{"formula": "BiPbAu", "sg": "P3m1, #156", "xc": "DFT (PBEsol)", "V/N [Å3/atom]": 28}
{"formula": "V2Mn3Au", "sg": "P63/mmc", "case": "on the lattice of Nb2Mn3Au", "xc": "MACE-MPA-0 (machine-learned potential)", "stiffness matrix element C44 [GPa]": 24.41, "VRH Poisson's ratio": 0.297, "speed of sound (longitudinal, polycrystalline) [km/s]": 3.424, "polycrystalline shear wave velocity [km/s]": 1.838, "Debye temperature derived from elastic moduli [K]": 250.2}
{"formula": "CuScBaTe2Se", "sg": "Cmc21, #36", "xc": "hybrid DFT (HSE06)", "calculated VBM–CBM gap [eV]": 1.0}
{"formula": "Pb2Sn2MgTe5", "sg": "R3m", "xc": "DFT (PBEsol)", "remark": "doubtful: the gap is so narrow that the bands may be inverted", "electron effective mass [mₑ]": 0.13}
{"formula": "Mo8V", "sg": "I4/mmm, #139", "case": "+1.6% biaxial strain in the (001) plane", "xc": "DFT (LDA)", "density of states within about 0.2 eV of the Fermi energy [states/eV per atom]": 0.570, "strain energy [meV/atom]": 12.42, "mean in-plane normal stress in the tension-positive convention [GPa]": 8.180}
{"formula": "Na2ScTiO4", "sg": "P2/m", "case": "+1.6% biaxial strain in the (001) plane", "xc": "hybrid DFT (HSE06)", "maximum local spin moment [μB]": 0.868}
{"formula": "huanzalaite (magnesium tungsten oxide)", "case": "+0.5% biaxial strain in the (001) plane", "xc": "SevenNet-0 (machine-learned potential)", "V/N [Å3/atom]": 12, "measured": "unstrained MgWO4 (P2/c): volume = 11.00 Å³/atom (diffraction)"}
{"formula": "AgGe2P3", "sg": "Imm2, #44", "xc": "DFT (r2SCAN)", "ρ [g/cm^3]": 4.582, "mean nearest-neighbour (NN) spacing [Å]": 2.335, "lattice parameter along the a axis [Å]": 3.824, "b-axis length [Å]": 11.61, "length of lattice vector c [Å]": 5.652, "avg. NN distance at the Ag site (4 neighbors) [Å]": 2.465}
{"formula": "Ga2STe2", "sg": "Imm2, #44", "xc": "DFT (PBEsol)", "electron effective mass [mₑ]": 0.29}
{"formula": "Pd4Zr2HfAs4", "sg": "Pm, #6", "xc": "DFT (r2SCAN)", "remark": "doubtful: the average over energy may be far from the value at the Fermi level itself, and can even change the other way", "density of states within about 0.4 eV of the Fermi energy [states/eV per atom]": 0.203}
{"formula": "LaLuH2O2S2", "sg": "Pm", "xc": "DFT (r2SCAN)", "electron effective mass [mₑ]": 1.92}
{"formula": "InNi2Ti", "sg": "P4/mmm, #123", "xc": "DFT (r2SCAN)", "frequency of the lowest Γ-point optical mode (negative values denote imaginary frequencies) [1/cm]": 109.0}